Computed values

| crystal | symmetry | case | method | remark | result | experiment |
|---|---|---|---|---|---|---|
| A-type holmium(III) oxide | - | - | r2SCAN-L | not the ground state | largest local spin magnetic moment μ_spin 3.835 Bohr magnetons | - |
| hexagonal TaHfB4 | #191 | - | DFT-r2SCAN | - | lattice parameter along the a axis 3.113 Å; c 6.766 Å | - |
| Ir4Cu3O12 | Im-3 | Au substituting for Cu, 1 in 6 | DFT-PBEsol | - | ΔE_sub 1.6 eV | - |
| tetragonal LaCa4Se5 | #139 | (110) facet, 8.9 Å slab | HISS | - | theoretical energy gap 0.0 eV | - |
| cubic Cr2ZnSe4 | #227 | - | DFT-PBEsol | - | mean atomic volume 20 Å^3/atom | - |
| rock-salt PbSe | Fm-3m | Zr substituting for Pb, 1 in 16 | DFT-r2SCAN | - | lattice parameter along the a axis 6.160 Å; mean dopant–neighbour distance over the 6 closest atoms 2.764 Å; atomic volume change ΔΩ/Ω0 -1.085 % | - |
| monoclinic Ta2Mn2O7 | #12 | (110) facet, 10.5 Å slab | r2SCAN+rVV10 | not the ground state | theoretical energy gap 2.7 eV | - |
| tetragonal GaNiZr4 | #97 | (100) facet, 13.3 Å slab | DFT-PBEsol | - | electronic DOS in a window of about ±0.2 eV centered on the Fermi energy 1.206 states/eV per atom | - |
| monoclinic Cd2MgSe3 | #8 | - | DSH | - | theoretical largest gap near EF 2.457 eV; theoretical energy gap between occupied and unoccupied states 2.457 eV | - |
| alpha-cristobalite germania | #92 | (001) facet, 10.8 Å slab | DFT-PBEsol | - | E_vac − E_VBM 8.1 eV | - |
| orthorhombic dimolybdenum carbide | - | - | DFT-HSE06 | - | theoretical energy gap 0.0 eV | band gap = 0 eV (a metal, no gap) |
| orthorhombic Pd3PtLa4 | #25 | - | DFT-PBEsol | - | bulk modulus K 79 GPa | - |
| NaMnO4 | P21/c | neutral O vacancy (site 4 of 4), 24-atom cell | MS-B86bl | - | net magnetic moment of the simulation cell (spin only) 2 Bohr magnetons; largest local spin magnetic moment μ_spin 0.792 Bohr magnetons | - |
| tetragonal ScNi2B2C (scandium nickel borocarbide) | #139 | (100) facet, 10.0 Å slab | r2SCAN+rVV10 | - | work function Φ 4.5 eV | - |
| cubic Cu7Ge | #225 | neutral Cu vacancy (next to 12 Cu), cell size N_atoms = 32 | DFT-PBEsol | - | electronic DOS in a window of about ±0.4 eV centered on the Fermi energy 0.288 states/eV per atom | - |
| orthorhombic ordered Sn0.5Ge0.25Si0.25 | #40 | (010) facet, 12.1 Å layer with hydrogen surface passivation | optB88-vdW | - | theoretical lowest direct bandgap 0.204 eV | - |
| orthorhombic IrRu5Ti6 | #71 | (001) facet, 19.4 Å slab | r2SCAN+SOC | - | electronic DOS in a window of about ±0.2 eV centered on the Fermi energy 0.476 states/eV per atom | - |
| tetragonal CuAlTe2 (copper aluminum ditelluride) | #122 | Cd at the Cu position, 1/8 substitution | DFT-r2SCAN | - | lattice parameter along the a axis 6.109 Å; c 12.07 Å; mean dopant–neighbour distance over the 4 closest atoms 2.825 Å; atomic volume change ΔΩ/Ω0 2.795 % | - |
| ordered ZrSe1.5Te0.5 | - | neutral Zr vacancy (next to 5 Se and 1 Te) in a sheet, 24 atoms per supercell, pure elements as reference | DFT-r2SCAN | - | E_form 6.0 eV | - |
| tetragonal NbHfO4 | #113 | P at the O position (next to 2 Hf and 1 Nb), 1/16 substitution | SOGGA | - | electronic DOS in a window of about ±0.4 eV centered on the Fermi energy 0.386 states/eV per atom | - |
| orthorhombic IrMo3Ta4 | #47 | neutral Ta vacancy (next to 2 Ir and 6 Mo), cell size N_atoms = 32 | r2SCAN+SOC | - | electronic DOS in a window of about ±0.4 eV centered on the Fermi energy 0.621 states/eV per atom | - |
| anticotunnite lithium oxide | - | (001) facet, 11.7 Å slab | WC | - | electron affinity 1.1 eV | - |
| orthorhombic TcBr3 (technetium tribromide) | #59 | W at the Tc position, 25% W doping | DFT (LDA) | - | electronic DOS in a window of about ±0.4 eV centered on the Fermi energy 0.805 states/eV per atom | - |
| IrSbP | P21/c | (010) surface, 6.2 Å film | TPSS | - | electron affinity 4.5 eV | - |
| monoclinic GaRhSe3 | #11 | two-dimensional (2D) nanosheet, 1 ML | HSE06+D3 | - | theoretical lowest direct bandgap 1.788 eV | - |
| tetragonal Nb3Ta2Zr | #123 | neutral Zr vacancy, cell size N_atoms = 24 | DFT-r2SCAN | - | electronic DOS in a window of about ±0.4 eV centered on the Fermi energy 1.354 states/eV per atom | - |
| MgScZnIn | F-43m | (110) surface, 7.2 Å film | DFT (LDA) | - | work function Φ 3.9 eV | - |
| monoclinic GaNa2I3 | #12 | Se at the I position (site 1 of 2), 1/15 substitution | DFT-HSE06 | - | lattice parameter along the a axis 7.905 Å; lattice constant b 13.79 Å; c 4.596 Å; mean dopant–neighbour distance over the 6 closest atoms 2.931 Å; atomic volume change ΔΩ/Ω0 -3.359 % | - |
| orthorhombic Al3Zr2 | #43 | - | v2-sregTM | - | electronic DOS in a window of about ±0.4 eV centered on the Fermi energy 0.573 states/eV per atom | - |
| Mg2ZnNiF8 | P-1 | - | DFT-PBEsol | - | theoretical energy gap 1.6 eV | - |
| monoclinic ZrHf2S4Se2 | #5 | two-dimensional (2D) nanosheet, 3L | HSE06+D3 | doubtful | CBM effective mass 0.43 m_e | - |
| hexagonal Ga2PtMg6 | #189 | (10-10) facet, 20.1 Å slab | DFT (LDA) | - | work function Φ 4.0 eV | - |